DFT results

Compound; Symmetry; System; Method; Calculated lowest direct band-gap energy E_dir [eV]; experiment
PbHfO3; C2/m; -; SOGGA11-X; 5.591; PbHfO3 (perovskite, Pbam): band gap 3.4 eV (optical measurement)
Cu2GaBSe4; I-4; -; GW (G0W0@r2SCAN); 1.745; -
ordered PbSe0.5Te0.5; R3m; -; DFT-HSE06; 1.635; PbSe0.5Te0.5 (alloy, Fm-3m): band gap 0.3 eV (300 K, optical gap)
Al6PAs5; C222; (001)-plane biaxial strain: +0.75%; PBEsol+D3; 1.251; -
HfRuIrAl; F-43m; -; GW (G0W0@HSE06); 0.853; -
Sr2NH; P-3m1; -; GW (G0W0@r2SCAN); 2.507; -
NiAs-type magnesium selenide; -; (0001)-plane biaxial strain: +0.75%; AM05; 2.260; unstrained MgSe (zinc blende, F-43m): band gap 4.05 eV (300 K)
cubic spinel germanium nitride; -; -; DFT-HSE06; 3.500; -
ordered Al0.5In0.5P0.25As0.25Sb0.5; Fmm2; -; HSEsol; 0.915; -
RbInAsH; P3m1; -; evGW@r2SCAN; 1.781; -
ordered Mg0.8Zn0.2O; I4/m; +1.5% biaxial (100) strain at constant perpendicular cell length; DFT-PBEsol; 3.569; -
ordered Zr0.5Ti0.5SSe; P3m1; -; SCAN0; 1.895; -